rVV10 predicts that WHfS4 (P-6m2) has a mean atomic volume of 20.4 Å³/atom.

r2SCAN+D3(BJ)-ATM predicts that TiRu$_2$RhAl$_2$ (No. 10) has a mean atomic volume of 13.5 Å³/atom.

PBEsol gives Li$_2$PbI$_4$ (No. 12) a mean atomic volume of 36.0 Å³/atom.

PBEsol predicts that Ta3W2Mo (P3m1) has a mean atomic volume of 16.4 Å³/atom.

r²SCAN gives Ru$_2$NiAl$_3$ (No. 164) (+3% equibiaxial strain in (0001)) a mean atomic volume of 13.3 Å³/atom.

LDA predicts that Mg$_2$SnS$_3$ (No. 164) has a mean atomic volume of 19.1 Å³/atom.

OFR2 predicts that PtAg$_3$ (No. 221) (at 8 gigapascals) has a mean atomic volume of 15.5 Å³/atom.

GFN1-xTB (tight binding) predicts that ordered In$_{0.5}$Ga$_{0.25}$Al$_{0.25}$P (No. 156) (at 2 gigapascals) has a mean atomic volume of 23.4 Å³/atom.

PBEsol predicts that KAgF$_6$ (No. 166) (at 4.5 gigapascals) has a mean atomic volume of 13.0 Å³/atom.

vdW-DF gives rocksalt yttrium(III) nitride (No. 225) (+0.5% equibiaxial strain in (001)) a mean atomic volume of 15.3 Å³/atom. As measured, unstrained YN (Fm-3m) has a volume of 14.65 Å³/atom (diffraction).

HSE06 predicts that MgCd5Ir4Ag2 (I4/mmm) has a mean atomic volume of 17.0 Å³/atom.

LDA gives ordered PbS$_{0.5}$Se$_{0.5}$ (No. 141) (at 1 gigapascals) a mean atomic volume of 26.3 Å³/atom.

MS0 predicts that SrScAgSe3 (Cmcm) has a mean atomic volume of 24.3 Å³/atom.

PBEsol gives Sc$_2$Pd$_2$ZnAu (No. 38) a mean atomic volume of 16.7 Å³/atom.

r²SCAN predicts that HfTaGe (No. 69) has a mean atomic volume of 17.8 Å³/atom.

HSE06 predicts that La2Ni3Ge (P-6m2) (+0.5% biaxial strain in the (0001) plane) has a mean atomic volume of 20.2 Å³/atom.